Calculated properties

HfNbSn2S8 (Cm)
functional: PBE+D3(BJ)
volume: 21.7 A^3/atom

CoFe7 (Immm), +1% equibiaxial strain in (001)
functional: MEAM (force field)
strain-induced change in total energy: 2.570 meV atom⁻¹
half-trace of the in-plane stress tensor (compression negative): 3.451 GPa

3C-SiC (F-43m), +3% biaxial strain in the (111) plane, other dimensions held
functional: PBEsol
mean NN distance: 1.899 Å
minimum first-shell distance around C: 1.899 Å
maximum distance from C to its first-shell neighbors: 1.933 Å

Nb2O5 (I4/mmm)
functional: PBEsol
volume: 18.6 A^3/atom
experimental value: Nb2O5 (C2/c): volume = 11.91 Å³/atom (diffraction)